{"formula": "GeSb₂Te₄", "case": "nanosheet, strained -2% along both in-plane axes", "xc": "hybrid DFT (HSE06)", "remark": "doubtful", "ionization energy [eV]": 4.5}
{"formula": "trigonal C₂Si₉Sn", "sg": "P3, No. 143", "case": "(0001) in-plane biaxial strain of -1%", "xc": "GFN1-xTB (tight binding)", "computed smallest direct gap [eV]": 0.815}
{"formula": "BiClHf", "case": "nanosheet, strained +3% along both in-plane axes", "xc": "DFT (PBE)", "mean distance to the nearest neighbour [Å]": 2.796, "height between the outermost atoms [Å]": 4.128, "shortest distance from Hf to its first shell of neighbours [Å]": 2.628, "longest distance from Hf to its first shell of neighbours [Å]": 2.628}
{"formula": "Mg2SSe", "sg": "P3m1", "xc": "DFT (PBE)", "elastic constant C33 [GPa]": 75.05, "elastic constant C44 [GPa]": 16.42, "Poisson's ratio (Hill average)": 0.342, "longitudinal speed of sound in a polycrystal [km/s]": 5.254, "transverse speed of sound in a polycrystal [km/s]": 2.573, "elastic Debye temperature [K]": 294.6}
{"formula": "bcc Sb", "xc": "DFT (PBEsol)", "density of states within about 0.2 eV of the Fermi level [states/eV per atom]": 0.600, "mean Fermi velocity [10⁵ m/s]": 14.71, "energy relative to the R-3m structure [meV/atom]": 174.7}
{"formula": "Si2CrMo2N5", "sg": "R3m", "xc": "DFT (r2SCAN)", "remark": "not the ground state", "magnetic moment [μB per atom]": 0.3}
{"formula": "rhombohedral Ga₂InO₆Sc", "sg": "R3, No. 146", "xc": "DFT (PBE)", "remark": "without LO-TO splitting", "highest zone-center phonon [cm⁻¹]": 620}
{"formula": "tetragonal MnNV", "sg": "I4₁md, No. 109", "case": "under uniaxial strain of +4.5% in the [100] direction", "xc": "DFT (PBE)", "remark": "doubtful", "volume [Å³ per atom]": 10}
{"formula": "Sr2VTaO6", "sg": "I4/m", "xc": "PBE+U", "volume [Å³ per atom]": 13}
{"formula": "monoclinic CoFe₃Pt₄", "sg": "C2/m, No. 12", "case": "under uniaxial strain of -0.5% in the [001] direction", "xc": "DFT (PBEsol)", "magnetic moment [μB per atom]": 1.5}
{"formula": "orthorhombic ClOV", "sg": "Pmmn, No. 59", "case": "(001) in-plane biaxial strain of +1.5%", "xc": "HSE06+D3(BJ)", "largest spin moment on one atom [μB]": 1.546, "lab value": "unstrained ClOV (Pmmn): ordered moment 1.3 μB (for V, 2 K, neutron powder diffraction)"}
{"formula": "trigonal S₂Ti", "sg": "P-3m1, No. 164", "case": "under uniaxial strain of +2.25% in the [11-20] direction", "xc": "PBE+D3(BJ)", "volume [Å³ per atom]": 18, "lab value": "unstrained S2Ti (P-3m1): volume 19.14 Å³/atom (diffraction)"}